r2SCAN+D3(BJ) predicts that C2H4Bi4 (Cc) has a computed bandgap energy of 0.83 eV.
optPBE-vdW gives infinite-layer NiLaO₂ (+0.8% strain applied along the [001] axis) (remark: doubtful) a mean atomic volume of 13.4 A^3/atom.
DFT (LDA) gives Sn₃TiS₈ (R-3m, No. 166) (biaxial ε_∥ = -1%, (11-20) plane) a computed bandgap energy of 0.30 eV.
CHGNet 0.3.0 (machine-learned potential) gives MgTe (Fm-3m) (+1% uniaxial strain along [001]) a mean atomic volume of 26.9 A^3/atom. As measured, unstrained MgTe (P63mc) has a volume of 33.00 Å³/atom (diffraction).
TPSSh gives CaZnSb2 (I4/mmm) a mean atomic volume of 25.3 A^3/atom.
DFT-PBEsol predicts that UPTe (I4/mmm, No. 139) has a computed bandgap energy of 0.00 eV.
DFT-r2SCAN predicts that Ti₇Ag (Fm-3m, No. 225) has a heat of formation of 0.12 eV per atom.
HISS predicts that C₂₀H₁₆Br₂ (P-1, No. 2) (biaxial ε_∥ = -0.75%, (001) plane) (remark: doubtful) has a reciprocal of the direction-averaged inverse hole effective mass of 5.851 m_e.
rVV10 predicts that Cl (Pbca, No. 61) (external pressure of 8 GPa) (remark: doubtful: it relaxed to a cell whose proportions differ from the given one's by over 8%) has a reciprocal of the direction-averaged inverse hole effective mass of 1.325 m_e.
HSE06+D3 gives Ga3Se2S (P3m1) (-0.75% biaxial strain in the (0001) plane) a unit-cell parameter a of 3.675 Å, a c-axis length of 24.39 Å, a volumetric mass density of 4.647 g/cm3, an average nearest-neighbor distance of 2.407 Å, a minimum distance from Ga to its nearest neighbors of 2.355 Å and a distance from gallium to the furthest atom in its first coordination sphere of 2.457 Å.
HSEsol predicts that MnFeS2 (P-4m2) (-1% biaxial strain in the (001) plane) (remark: not the ground state; doubtful) has a net magnetic moment μ of 0.25 μB per atom.
DFT-PBEsol predicts that Ag₇Ni (I4/mmm, No. 139) has a K_0 of 128 GPa.
SevenNet-0 (machine-learned potential) predicts that NiNb₄ (Fmmm, No. 69) has a mean atomic volume of 16.8 A^3/atom.
DFT-HSE06 predicts that Zr3PdNiCuAl3 (P-6) (+1.5% biaxial strain in the (11-20) plane) has a computed bandgap energy of 0.00 eV.
DFT-r2SCAN gives Ni₂NpSi₂ (I4/mmm, No. 139) a mean atomic volume of 14.9 A^3/atom.
DFT-PBEsol gives Sb₂TeO₆ (Aea2, No. 41) a lowest photon energy hν with α ≥ 10 μm⁻¹ of 2.368 eV, a reflectance R at λ = 589 nm of 21.84 %, a n(589 nm) of 2.715, an imaginary refractive index (589 nm) of 0.305, a n(193 nm) of 2.150 and an imaginary refractive index (193 nm) of 1.267.
vdW-DF-C09 gives PbPdS₂Te (C2/m, No. 12) (remark: doubtful: the gap is so narrow that the bands may be inverted) a reciprocal of the direction-averaged inverse hole effective mass of 0.924 m_e.
PET-OMat-S (machine-learned potential) predicts that SnZnCl₆ (R-3, No. 148) (biaxial ε_∥ = -1.5%, (0001) plane) has a mean atomic volume of 24.0 A^3/atom.
DFT (LDA) gives Sn₂Co₄Fe₃ (P-3m1, No. 164) a net magnetic moment μ of 1.41 μB per atom.
DFT (LDA) predicts that WFe2Pt (I-4m2) has an atomic orbital magnetic moment (most magnetic element) of 0.069 μ_B.
DFT-PBEsol gives hexagonal CsVCl3 (P63/mmc) (remark: doubtful) a mean atomic volume of 25.5 A^3/atom. Experimentally, it has a volume of 27.28 Å³/atom (diffraction).
PBEsol+DMFT predicts that NiCo₂Mo (I-4m2, No. 119) has a largest long-lived d-shell local moment in the paramagnetic state of 0.463 μ_B, a highest instantaneous on-site magnetic moment of the d electrons of 1.780 μ_B and a mass enhancement m*/m of 1.664.
rev-vdW-DF2 predicts that Sc₂CF₂ (R-3m, No. 166) has a K_0 of 58 GPa.
HSE06+D3(BJ) gives GaIn₅As₆ (P3m1, No. 156) (cell parameters taken from In₅GaP₆) a computed minimum vertical band gap of 0.808 eV.
r2SCAN+rVV10 predicts that CuAgSe₆ (C2/m, No. 12) (biaxial ε_∥ = +1%, (100) plane) has a unit-cell parameter a of 14.44 Å, a b lattice parameter of 3.796 Å, a c-axis length of 7.293 Å, a volumetric mass density of 5.429 g/cm3, an average nearest-neighbor distance of 2.384 Å and a minimum distance from Ag to its nearest neighbors of 2.629 Å.
TM predicts that Cu₅Ni₆Ru (Immm, No. 71) has an electronic density of states near the Fermi level (within about 0.4 eV) of 1.039 states/eV per atom, an electron spin polarization in an energy window around E_F of -20.74 % and a maximum atom-resolved spin moment of 0.953 μ_B.
DFT-PBEsol predicts that Cu₄AuGd (F-43m, No. 216) has an electron spin polarization in an energy window around E_F of -16.70 %.
PET-OMat-S (machine-learned potential) gives YFe2C2 (I4/mmm) a mean atomic volume of 11.3 A^3/atom.
DFT-r2SCAN gives T′-CuLa₂O₄ (biaxial ε_∥ = -0.8%, (100) plane) a c-axis length of 12.49 Å, a volumetric mass density of 6.765 g/cm3, an average nearest-neighbor distance of 2.203 Å, a minimum distance from O to its nearest neighbors of 1.980 Å, a distance from oxygen to the furthest atom in its first coordination sphere of 2.370 Å and an ε_zz (z normal to the (100) plane) of 0.726 %. Experimentally, unstrained CuLa2O4 (Cmce) has a density of 7.03 g/cm³ (single crystal, annealed in N2). Experimentally, unstrained CuLa2O4 (tetragonal, I4/mmm) has a = 3.814, c = 13.15 Å (tetragonal approximation of orthorhombic structure).
PET-OMat-S (machine-learned potential) gives Cu₉FeTi₂ (P4/mmm, No. 123) (cell parameters taken from Ti₂FeNi₉) an elastic constant C44 of 86.94 GPa, a Voigt-Reuss-Hill Poisson ratio ν_VRH of 0.400, a v_L (polycrystal) of 5.635 km s⁻¹, a transverse wave speed c_T in a polycrystalline solid of 2.301 km s⁻¹ and an elastic-constant Debye temperature T_D of 343.9 K.
MACE-MPA-0 (machine-learned potential) predicts that Ir₆Hf₃TiY₂ (Immm, No. 71) has a heat of formation of -0.82 eV per atom.
DFT-PBEsol gives Sn₄NbTa (I422, No. 97) (remark: without LO-TO splitting) a highest optical phonon frequency at Γ of 227 cm⁻¹.